DFT results

Formula & Space group & System & experiment & Theory & Remark & Result \\
\hline
Ni$_{7}$Ge$_{2}$Si & I4/mmm & (1 0 0)-oriented surface, 5.4 Å film & - & HISS & doubtful: it includes the strain energy of another functional's geometry & surface energy γ 1.69 J/m² \\
MgScNiCu & F$\bar{4}$3m & point defect $\mathrm{Ni_{Mg}}^{×}$, 32-atom cell & - & HSE06 & - & mean density of states in a window of roughly ±0.4 eV centred on E$_{F}$ 0.506 states/eV per atom \\
Sn$_{3}$O$_{4}$ & P2$_{1}$/c & point defect $\mathrm{Br_{O}}$ (site 1 of 2), 1 in 16 & Sn3O4 (P21/c): band gap 2.46 eV (powder, nanostructure, UV-vis diffuse reflectance) & optB88-vdW & - & calculated largest energy gap near the Fermi level 1.306 eV; calculated energy of the lowest unoccupied state relative to the highest occupied state 0.000 eV \\
Rb$_{2}$MgHF$_{3}$ & - & film with its surfaces parallel to the (100) planes, about 10 Å thick ({100} on the underlying tetragonal axes), with Cs for the outermost Rb & - & HSE06 & - & valence band maximum below the vacuum level 4.89 eV \\
LaAu$_{4}$AgGa$_{2}$ & R$\bar{3}$m & - & - & r2SCAN & - & E$_{form}$ -0.42 eV atom⁻¹ \\
Ca3Ir2Ga & R-3c & Li substituting for Ga, 1 in 4 & - & r2SCAN & - & substitution energy 1.85 eV \\
Pd7CuP2 & I4/mmm & - & - & PBEsol & doubtful & mean density of states in a window of roughly ±0.2 eV centred on E$_{F}$ 0.485 states/eV per atom \\
ScCo$_{4}$Al$_{8}$ & I4/mmm & point defect $\mathrm{Sc_{Co}}^{×}$, 26-atom cell, from the pure elements & - & r2SCAN & - & ΔE$_{f}$ 2.01 eV \\
Ca$_{2}$Ru$_{3}$O$_{8}$ & C2/m & (1 1 0)-oriented surface, 9.9 Å film & - & PBEsol & - & calculated band gap E$_{g}$ 0.00 eV \\
Pb4STeSe2 & P4/mmm & - & - & HSE06 & - & calculated band gap E$_{g}$ 0.62 eV \\
Ti$_{3}$Ru$_{4}$Al & Pmmm & point defect $\mathrm{V_{Ti}}^{×}$ (14-fold site), 32-atom cell & - & HSE12s & - & mean density of states in a window of roughly ±0.4 eV centred on E$_{F}$ 0.393 states/eV per atom \\
Pt4Zn2CdAl & Amm2 & - & - & PBEsol & - & highest Gamma-point phonon wavenumber of the calculated cell 297.9 1/cm; mixing energy relative to Pt$_{4}$Zn$_{3}$Al and Pt$_{4}$Cd$_{3}$Al in the I4/mmm structure 37.60 meV per atom \\
L12 Pd$_{3}$Sn & Pm$\bar{3}$m & point defect $\mathrm{Pt_{Sn}}$, 1 in 8 & - & LDA (VWN) & - & calculated energy of the lowest unoccupied state relative to the highest occupied state 0.000 eV \\
SrMgZn & - & film with its surfaces parallel to the (001) planes, about 8 Å thick (on the ordered crystal's own axes), with Eu for the outermost Sr & - & r2SCAN & - & net magnetization 2.43 μB/atom \\
Lu$_{2}$ZrO$_{5}$ & Cmcm & - & - & HSE06 & - & calculated band gap E$_{g}$ 5.77 eV \\
Mg$_{2}$La$_{3}$In & P4/mmm & (1 1 0)-oriented surface, 13.8 Å film & - & HSE06 & - & work function 3.27 eV \\
CuIrS2 & P21/m & - & - & PBEsol & - & conduction-band effective mass 0.36 m0 \\
ZnBF$_{5}$ & C2/c & point defect $\mathrm{Au_{Zn}}$, 1 in 4 & - & HSE06 & - & substitution energy 5.06 eV \\
Pd$_{2}$Au & C2/c & (0 0 1)-oriented surface, 11.6 Å film & - & PBEsol & - & mean density of states in a window of roughly ±0.2 eV centred on E$_{F}$ 1.738 states/eV per atom \\
Cu$_{4}$CrSe$_{4}$ & I$\bar{4}$2m & point defect $\mathrm{Cu_{Cr}}^{×}$, 36-atom cell & - & r2SCAN & - & mean density of states in a window of roughly ±0.4 eV centred on E$_{F}$ 0.502 states/eV per atom; spin polarization ratio near the Fermi energy 39.41 %; net spin magnetisation per cell 5.558 μB; maximum local spin moment 2.951 μB \\
γ-InSe & - & two-dimensional crystal, 2 layers & - & r2SCAN+D3(BJ) & - & energy of cleavage 0.25 J/m² \\
Zr$_{4}$NiGe & I422 & - & - & LDA & - & mean density of states in a window of roughly ±0.4 eV centred on E$_{F}$ 1.135 states/eV per atom \\
Sr$_{6}$AlGaO$_{2}$ & Fm$\bar{3}$m & - & - & HSE06 & - & calculated band gap E$_{g}$ 0.00 eV \\
ScInAl & P-6m2 & (11-20) surface, 7.0 Å film & - & LDA & doubtful: it includes the strain energy of another functional's geometry & surface energy γ 1.19 J/m² \\
Sc$_{3}$AuIn$_{2}$ & P4/mmm & (1 1 0)-oriented surface, 9.4 Å film & - & r2SCAN & doubtful & mean density of states in a window of roughly ±0.2 eV centred on E$_{F}$ 0.831 states/eV per atom \\
Ba2MgZn3Si4 & P-4m2 & Sr substituting for Ba, 1 in 8 & - & r2SCAN & - & substitution energy -0.02 eV \\
Au$_{2}$Cu$_{8}$Si & C2/m & (1 0 0)-oriented surface, 6.3 Å film & - & r2SCAN+SOC & - & mean density of states in a window of roughly ±0.2 eV centred on E$_{F}$ 0.365 states/eV per atom \\
LaVO4 & P21/c & In substituting for V, 1 in 4 & - & r2SCAN+D3(BJ)-ATM & - & net spin magnetisation per cell 2 μB; maximum local spin moment 0.872 μB \\
Mg2ZrO4 & C2/m & (010) surface, 5.0 Å film & - & MVS & - & calculated E$_{g}$^dir 1.254 eV \\
YSc$_{2}$In$_{3}$N$_{6}$ & Pmm2 & point defect $\mathrm{Sc_{In}}^{×}$ (site 3 of 3), 24-atom cell & - & HSE06 & - & calculated largest energy gap near the Fermi level 2.231 eV; calculated energy of the lowest unoccupied state relative to the highest occupied state 2.231 eV \\
Mn2PtPd & Pmmm & (110) surface, 8.9 Å film & - & MS1 & not the ground state & mean density of states in a window of roughly ±0.2 eV centred on E$_{F}$ 0.370 states/eV per atom; spin polarization ratio near the Fermi energy -28.71 %; maximum local spin moment 4.211 μB \\
MgHfPt2As2 & I-42d & - & - & PBEsol & - & volume per atom 18.9 Å^3/atom \\